Simulation summary

formula & symmetry & method & remark & result & measured \\
\hline
KB₃O₅ & P2₁/c & PET-MAD (a learned potential that was trained on r2SCAN), at its own relaxed structure and not DFT's & - & volume 12.0 Å3/atom & - \\
orthorhombic ZnSb & Pbca & PBE+D3 & - & modulus of elasticity in shear (isotropic) 30.6 GPa; effective isotropic Young modulus Y 77.5 GPa; isotropic Poisson ratio ν 0.268; second-order elastic constant C11 94.2 GPa; second-order elastic constant C12 34.6 GPa; second-order elastic constant C13 35.2 GPa & shear modulus = 32.2 GPa (at 300 K, from ultrasonic elastic constants), Young's modulus = 80.6 GPa (single crystal, 300 K, Hill average of ultrasonic elastic constants), Poisson's ratio = 0.253 (single crystal, 300 K, Hill average of ultrasonic elastic constants) \\
B2 CsCl & - & GGA-PBE & - & unit-cell edge length a 4.206 Å & a = 4.12 Å (CsCl structure, 293 K) \\
rhombohedral LiNbO₃ & R3c & HSEsol & - & modulus of elasticity in shear (isotropic) 73.6 GPa; effective isotropic Young modulus Y 184 GPa; isotropic Poisson ratio ν 0.251; second-order elastic constant C11 219 GPa; second-order elastic constant C12 63.1 GPa; second-order elastic constant C13 74.0 GPa & shear modulus = 68 GPa, Young's modulus = 170 GPa, Poisson's ratio = 0.25, C11 = 203 GPa (single crystal, constant field), C12 = 53 GPa (trigonal, single crystal, 298 K), C13 = 75 GPa (single crystal, constant field) \\
PbBi2S4 & Pnma & B3LYP & it relaxed far from the starting structure & enthalpy of formation -0.42 eV/atom & - \\
orthorhombic DyFeO₃ & - & GGA-PBE & - & ion-clamped dielectric constant 11.6 & - \\
perovskite EuMnO₃ & - & r2SCAN+D3 & - & enthalpy of formation -2.81 eV/atom & - \\
Tl3VS4 & I-43m & HSE06, corrected for spin-orbit coupling & - & calculated minimum vertical gap between the valence and conduction bands 2.65 eV & band gap = 1.76 eV (cubic, photoconductivity) \\
gadolinium silicide GdSi & Pnma & r²SCAN & - & cohesive energy 5.18 eV/atom & - \\
Pb5S2I6 & C2/m & GGA-PBEsol & - & unit-cell edge length a 14.331 Å; lattice parameter b 4.406 Å; lattice constant c 14.571 Å & a = 14.338, b = 4.437, c = 14.552 Å (single crystal, single-crystal X-ray diffraction, on the paper's own axes) \\
alpha-Cd₃P₂ & P4₂/nmc & AM05 & - & volume 23.2 Å3/atom & Cd3P2 (Pn-3m): volume = 22.25 Å³/atom (diffraction) \\
monoclinic ZrO₂ & P2₁/c & r2SCAN+rVV10 & - & second-order elastic constant C33 220 GPa; second-order elastic constant C44 92.2 GPa; second-order elastic constant C66 135 GPa & - \\